First-principles data

When Y2O2(TeO3) (P-1) is calculated with DFT-PBE, the volume is 15.0 Å³/atom.
When O3-type sodium chromium disulfide is calculated with DFT-r2SCAN, the volume is 17.9 Å³/atom. Measurements on it find a volume of 17.67 Å³/atom (4 K, diffraction).
We ran DFT-PBE on ScTaFe₄ (P3̄m1) and found that its volume is 13.6 Å³/atom.
When Rb₂SbCl₆ (Fm3̄m) is calculated with r2SCAN+rVV10, the volume is 28.2 Å³/atom.
When CsLiMn₂As₂ (P4mm) is calculated with DFT-HSE06, the volume is 26.6 Å³/atom.
When Mo3B2Se9 (P-62m) is calculated with r2SCAN+D4, the volume is 21.2 Å³/atom.
When BiCdO₂I (P2₁/m) is calculated with r2SCAN+rVV10, the volume is 21.9 Å³/atom.
When rubidium hexafluorotantalate (RbTaF₆) (Fm3̄m) is calculated with DFT-HSE06, the volume is 26.7 Å³/atom.
When strontium disilicide (SrSi₂) (P4₂/mmc) is calculated with DFT-r2SCAN, the volume is 23.0 Å³/atom. Experiment gives SrSi2 (P4332) a volume of 23.26 Å³/atom (diffraction).
We ran DFT-r2SCAN on ZrRh₂ (Fd3̄m) and found that its volume is 16.4 Å³/atom.
When HfSiTe (P4/nmm) is calculated with rev-vdW-DF2, the volume is 21.9 Å³/atom. When it is measured, the volume is 21.84 Å³/atom (diffraction).
We ran DFT-PBE on sodium borohydride (NaBH₄) (R3̄m) and found that its volume is 9.3 Å³/atom.